| crystal | symmetry | case | experiment | functional | remark | result |
|---|---|---|---|---|---|---|
| ordered Sn$_{0.5}$Si$_{0.5}$O$_{2}$ | P2, no. 3 | - | - | DFT (PBE) | - | unit-cell parameter a 5.922 Å; lattice parameter b 5.252 Å; c-axis length 9.055 Å; calculated density 3.730 g/cm3; mean distance to the closest neighbouring atom 1.726 Å; conventional unit cell angle β 91.56 degrees |
| HfO2 | - | (101) film, about 9 Å thick, with Se for the outermost O | - | HSE06@PBE | - | computed band-gap energy 2.44 eV |
| B20 MnSi | P2$_{1}$3, no. 198 | (001) facet, film thickness 8.9 Å | - | DFT-LDA | - | mean distance to the closest neighbouring atom 2.292 Å; film thickness t from the outermost nuclear positions 7.424 Å; minimum atomic pair distance r$_{min}$ 2.254 Å |
| GeSi3 | C2/m | (001) surface, 13.4 Å film, hydrogen-capped | - | DFT (r2SCAN) | doubtful: it includes the strain energy of another functional's geometry | excess energy per unit surface area vs. the bulk and free H$_{2}$ molecules 0.508 J m-2 |
| Ta$_{2}$O$_{5}$ | Pmmn, no. 59 | (010) facet, film thickness 6.6 Å | - | DFT (PBE) | - | surface energy per unit area 0.63 J m-2 |
| Ag$_{2}$CuAl$_{2}$ | Immm, no. 71 | (010) facet, film thickness 3.9 Å | - | DFT (PBE) | - | DOS within ~0.2 eV of E$_{F}$ 0.537 states/eV per atom |
| VNbC$_{2}$ | R-3m, no. 166 | (10-10) facet, film thickness 4.4 Å | - | DFT (PBE) | - | DOS within ~0.2 eV of E$_{F}$ 0.526 states/eV per atom |
| InSe | Pnnm, no. 58 | (010) facet, film thickness 22.1 Å | InSe (R3m): work function 4.5 eV ((001) face, XPS secondary-electron cutoff) | DFT (PBEsol) | - | electron work function 4.27 eV |